DFT results

When TlRa2PaO6 (space group P63mc) is calculated with HSE, the computed least direct gap is 3.92 eV.
We ran HSE on Li₃N (trilithium nitride) (space group Fm3̄m, No. 225) and found that its computed least direct gap is 5.78 eV.
We ran HSE on FeCoCsO₄ (space group R3, No. 146) and found that its computed least direct gap is 2.92 eV and its density is 3.73 g/cm³.
When Pd₂KBr₅ (space group C2/c, No. 15) is calculated with HSE, the computed least direct gap is 1.75 eV.
We ran r²SCAN on SrV2F6 (space group P-31m) and found that its computed least direct gap is 2.12 eV.
We ran r2SCAN+U on CoFe3O6 (space group Cm) and found that its computed least direct gap is 1.36 eV.
We ran r²SCAN on CrLiF₄ (space group Cmmm, No. 65) and found that its computed least direct gap is 2.93 eV.
We ran r²SCAN on Cs2HfF6 (space group Fm-3m) and found that its computed least direct gap is 8.31 eV.
When Cs₆PI₃ (space group R3̄c, No. 167) is calculated with HSE, the computed least direct gap is 0.83 eV.
We ran r2SCAN+U on MnBr₂ (manganese dibromide) (space group P3̄m1, No. 164) and found that its computed least direct gap is 3.74 eV. Experimentally, MnBr2 (P-3m1) has a band gap of 5.1 eV (film, 2 layers, 1.7 K, scanning tunnelling spectroscopy).
When CuLuS₂ (space group R3̄m, No. 166) is calculated with HSEsol, the computed least direct gap is 2.87 eV and the density is 7.00 g/cm³.
We ran GGA-PBE on NbRbTe₂ (space group P6₃/mmc, No. 194) and found that its computed least direct gap is 0.78 eV.
We ran r2SCAN+U on Mo₂FeCs₆O₁₀ (space group P1̄, No. 2) and found that its computed least direct gap is 2.14 eV.
When Co₃KO₆ (space group C2, No. 5) is calculated with r2SCAN+U, the computed least direct gap is 1.78 eV.
When Tl3PS4 (space group Cmc21) is calculated with HSE, the computed least direct gap is 2.67 eV. When Tl3PS4 (Pnma) is measured, the band gap is 2.0 eV (from S K emission and absorption edges, error 0.2 eV, X-ray emission and absorption).
We ran r²SCAN on InKRb₂H₆ (space group Fm3̄m, No. 225) and found that its computed least direct gap is 2.74 eV.
We ran PBE0 on half-Heusler TiPtGe (space group F-43m) and found that its computed least direct gap is 3.29 eV and its density is 10.06 g/cm³.
When Ge2H6BrCl (space group Cm) is calculated with HSE, the computed least direct gap is 5.68 eV.
We ran HSE on Th3P4-type trititanium tetranitride (space group I4̄3d, No. 220) and found that its computed least direct gap is 1.05 eV.
We ran HSE on HoOCl (holmium oxide chloride) (space group Pmmn, No. 59) (remark: 4f levels left out) and found that its computed least direct gap is 6.53 eV.
We ran r2SCAN+rVV10 on AlNi₂NaO₆ (space group P312, No. 149) and found that its computed least direct gap is 2.10 eV.
We ran HSE on Cr₂OCl₂ (space group Fddd, No. 70) and found that its computed least direct gap is 4.24 eV and its density is 3.29 g/cm³.
We ran HSE on Sn₂TlRbF₆ (space group P1, No. 1) and found that its computed least direct gap is 4.49 eV.
When tetragonal double perovskite AuAgCs₂Cl₆ is calculated with HSE, the computed least direct gap is 1.13 eV.
We ran HSE on Pb₂Cs₂S₃ (space group R3̄m, No. 166) and found that its computed least direct gap is 1.28 eV.
When Ge4P3H7 (space group P1) is calculated with HSE, the computed least direct gap is 0.92 eV.
We ran HSE on AuAgRb₂I₆ (space group C2/m, No. 12) and found that its computed least direct gap is 1.35 eV.
We ran GGA-PBEsol on ZnTh2HfP2N8 (space group P1) and found that its computed least direct gap is 2.20 eV.
When LaGaB₂O₆ (space group R3̄c, No. 167) is calculated with HSE, the computed least direct gap is 7.08 eV.
When TlNbO₃ (thallium metaniobate) (space group I4₁md, No. 109) is calculated with HSE, the computed least direct gap is 2.21 eV.
When CuHf2N3 (space group Cmcm) is calculated with HSE, the computed least direct gap is 0.53 eV and the density is 9.31 g/cm³.
We ran HSE on Tl₃SeF (space group R3̄, No. 148) and found that its computed least direct gap is 1.43 eV.